DFT results

- ThFe2Ge2 (I4/mmm, no. 139): r2SCAN ΔE_f -0.43 eV/atom
- CsGdMo2O8 (Pccm, no. 49): r2SCAN+U ΔE_f -2.53 eV/atom
- Cs3(CO3)F (R-3c): r2SCAN ΔE_f -2.11 eV/atom
- ZnBeTe2 (I-42d): r2SCANh ΔE_f -0.56 eV/atom
- NbSe2Cl2 (P-1, no. 2): r2SCAN+rVV10 ΔE_f -1.17 eV/atom
- CdInAsS (Pca21, no. 29): r2SCANh ΔE_f -0.61 eV/atom
- stannite copper cadmium tin sulphide: r2SCAN ΔE_f -0.53 eV/atom
- BaHg (Pm-3m, no. 221): r2SCAN ΔE_f -0.59 eV/atom
- SmThN2 (R-3m, no. 166): PBEsol ΔE_f -1.66 eV/atom
- AuScS2 (R-3m, no. 166): HSE06 ΔE_f -1.38 eV/atom
- MgZnS2 (Pna21): HSE06 ΔE_f -1.27 eV/atom
- Cu2ZnB2O6 (P21/c): r2SCAN+U ΔE_f -1.81 eV/atom
- B20 nickel monosilicide (P213, no. 198): r2SCAN ΔE_f -0.37 eV/atom; vs measured: NiSi (Pnma): formation enthalpy = -20.5 kcal/mol (298 K, listed as formation energy)
- Mo11Cr5 (Pm): r2SCAN ΔE_f 0.12 eV/atom
- PrSbTe (P4/nmm, no. 129): r2SCAN ΔE_f -1.38 eV/atom
- ordered ZrGe0.5Si1.5 (Pmmn, no. 59): r2SCAN ΔE_f -0.64 eV/atom
- BaSrCoN2 (C2/m, no. 12): r2SCAN ΔE_f -0.59 eV/atom
- LiGa3P2Se2 (P-4m2, no. 115): r2SCAN ΔE_f -0.78 eV/atom
- Sc3Ag4Zn2 (Cccm, no. 66): r2SCAN+rVV10 ΔE_f -0.23 eV/atom
- Ba2AsCl (R-3m, no. 166): HSEsol ΔE_f -1.91 eV/atom
- Tb2TeS2 (Pnma, no. 62): HSE06 ΔE_f -2.05 eV/atom
- Pd2GaSe (P21/m, no. 11), spin polarization neglected: r2SCAN ΔE_f -0.42 eV/atom
- ScPd (Pm-3m): r2SCAN ΔE_f -0.91 eV/atom; vs measured: formation enthalpy = -178 kJ/mol (give or take 0.023, by direct synthesis calorimetry)
- Y2BeO4 (Pnma): r2SCAN ΔE_f -3.59 eV/atom
- GdWO4Br (P-1): r2SCAN+U ΔE_f -2.66 eV/atom
- Y2Pd7Al12 (P-6, no. 174): r2SCAN ΔE_f -0.81 eV/atom
- CaCeV2O8 (I-4m2, no. 119): r2SCAN+rVV10 ΔE_f -3.12 eV/atom
- ordered ZnTe0.125S0.875 (F-43m, no. 216): HSE06 ΔE_f -0.89 eV/atom
- AgAlSnS4 (I-4): r2SCANh ΔE_f -0.73 eV/atom
- CaIn5O8 (R-3m, no. 166): r2SCAN ΔE_f -1.94 eV/atom
- Mg3Sn2O7 (Cmc21): r2SCANh ΔE_f -2.36 eV/atom
- π-phase Mg3FeAl9Si5: r2SCAN ΔE_f -0.07 eV/atom